According to DFT-r2SCAN, Sn2PbBaO6 (space group Amm2, orthorhombic) ((001) in-plane biaxial strain of +1%, no out-of-plane cell relaxation) has a lowest optical-branch frequency at the BZ center (negative for an imaginary mode) of -32.56 1/cm.
According to DFT-PBEsol, antifluorite Na2O ((110) in-plane biaxial strain of +2.4%, no out-of-plane cell relaxation) has an energy difference ΔE with respect to the unstrained lattice of 5.163 meV atom⁻¹ and a mean biaxial stress (tension positive) of 2.488 GPa.
At the DFT-PBEsol level, lacunar spinel AlMo4S8 (space group F-43m, cubic) (remark: doubtful) shows an electronic density of states near the Fermi level (within about 0.4 eV) of 0.368 states/eV per atom and a spin polarization near the Fermi level of -11.76 %.
At the DFT-PBE level, PTaO4 (space group Cmmm, orthorhombic) shows a density ρ of 6.683 g/cm³, a mean NN distance of 2.007 Å, a unit-cell parameter a of 6.606 Å, a lattice constant b of 6.790 Å, a unit cell dimension c of 3.057 Å and an average of the 6 shortest interatomic distances from the P site of 2.030 Å.
At the WC level, double perovskite OsCaBa2O6 ((111) in-plane biaxial strain of +1%, no out-of-plane cell relaxation) (remark: not the ground state) shows an electronic density of states near the Fermi level (within about 0.2 eV) of 0.536 states/eV per atom, a spin polarization near the Fermi level of 59.01 % and a largest local spin magnetic moment μ_spin of 0.937 Bohr magnetons.
As measured, NiFe (alloy, Fm-3m) has a saturation moment per atom of 1.64 μB (magnetic induction). At the DFT (LDA) level, NiFe (space group R-3m) shows a net spin moment of 1.55 μB per atom.
According to DFT (LDA), Pb2Si3C3Sn2 (space group R3m, rhombohedral) has an electronic density of states near the Fermi level (within about 0.2 eV) of 0.290 states/eV per atom.
At the PET-OMat-S (machine-learned potential) level, NbVO4 (space group I4_1md, tetragonal) shows a C44 of 61.40 GPa, a Poisson's ratio (Hill) of 0.325, an isotropic aggregate VP of 7.746 km s⁻¹, an aggregate shear-wave velocity VS of 3.945 km s⁻¹ and a Debye temperature from elastic constants of 580.6 K.
According to DFT-r2SCAN, Sn2Ag3Li3 (space group Pmm2, orthorhombic) (+2% equibiaxial strain in (001)) has an electronic density of states near the Fermi level (within about 0.2 eV) of 0.256 states/eV per atom, an energy difference ΔE with respect to the unstrained lattice of 3.870 meV atom⁻¹ and a mean biaxial stress (tension positive) of 1.657 GPa.
According to DFT-PBE, HfNbSiGe (space group Pmmm, orthorhombic) (with the lattice vectors of NbTiSiGe) has an electronic density of states near the Fermi level (within about 0.2 eV) of 0.531 states/eV per atom and an avg. Fermi velocity vF of 5.443 10⁵ m/s.
At the rVV10 level, PbSiBi2 (space group R3m, rhombohedral) shows a formation energy of 0.34 eV atom⁻¹.
At the DFT-r2SCAN level, GeIn2S2Te2 (space group I-4m2, tetragonal) (with the lattice vectors of GeAs2S2Te2) shows a mean NN distance of 2.722 Å and an average of the 6 shortest interatomic distances from the In site of 2.756 Å.
According to DFT-PBEsol, an atomically thin sheet of Nb3S4Se2 (remark: doubtful) has an electron work function of 5.81 eV.
Measurements on IrO2 (tetragonal, P42/mnm) find a density of 11.66 g/cm³. At the DFT-r2SCAN level, anatase IrO2 shows a density ρ of 10.30 g/cm³, a mean NN distance of 1.977 Å, a unit-cell parameter a of 3.886 Å and a shortest interatomic distance involving Ir of 1.977 Å.
As measured, Mn3Pt (Pm-3m) has an ordered moment of 3 μB (for Mn, give or take 0.3, at 77 K, by neutron diffraction, on a powder). At the LAK level, Mn3Pt (space group Pm-3m, cubic) (remark: not the ground state) shows an electronic density of states near the Fermi level (within about 0.2 eV) of 0.726 states/eV per atom, a spin polarization near the Fermi level of -61.52 % and a largest local spin magnetic moment μ_spin of 4.049 Bohr magnetons.
Measurements on CrYO3 (orthorhombic perovskite, Pnma) find a = 7.533, b = 5.521, c = 5.242 Å (321 K, Pmnb setting, time-of-flight neutron powder diffraction, on the paper's own axes). Measurements on unstrained CrYO3 (Pnma) find a density of 5780 kg/m³. At the DFT-PBE level, CrYO3 (space group Pnma, orthorhombic) (-0.5% equibiaxial strain in (001)) (remark: not the ground state) shows a unit-cell parameter a of 5.554 Å, a lattice constant b of 7.553 Å, a unit cell dimension c of 5.292 Å, a density ρ of 5.652 g/cm³, a mean NN distance of 2.044 Å and a minimum first-shell distance around Y of 2.236 Å.
According to DFT-PBE, CoPdF4 (space group Cmmm) (+1.5% biaxial strain in the (001) plane) has a net spin moment of 0.19 μB per atom.
When C (Fd-3m) is measured, the electron mass is 0.386 m_e (diamond, single crystal, conductivity, time-resolved cyclotron resonance). According to DFT-PBEsol, diamond (C) has a conduction-band effective mass of 0.39 m_e.
At the DFT-PBE level, Cd8Co4Ca3 (space group I4/mmm, tetragonal) shows a unit-cell parameter a of 9.487 Å and a unit cell dimension c of 13.47 Å.
When unstrained Na3PS4 (P-421c) is measured, the volume is 21.44 Å³/atom (300 K, diffraction). At the PET-MAD-S 1.6+D3(BJ) (machine-learned potential) level, Na3PS4 (space group I-43m, cubic) (ε_[111] = +3%, uniaxial) shows an atomic volume of 20.5 Å3/atom.
At the DFT-PBEsol level, YNaAsBr (space group P4/mmm, tetragonal) (-1% equibiaxial strain in (001)) shows a strain perpendicular to the (001) plane of 0.343 %.
According to MACE-MPA-0 (machine-learned potential), Ca2Ag2SbAs (space group Pmm2, orthorhombic) has a bulk modulus B0 of 40 GPa.
According to DFT-HSE06, Al3As2Sb (space group Imm2, orthorhombic) (ε_[100] = +0.8%, uniaxial) has a computed direct band gap of 1.823 eV.
According to DFT-PBEsol, Mg3CdS4 (space group Amm2, orthorhombic) has a computed E_gap of 2.47 eV.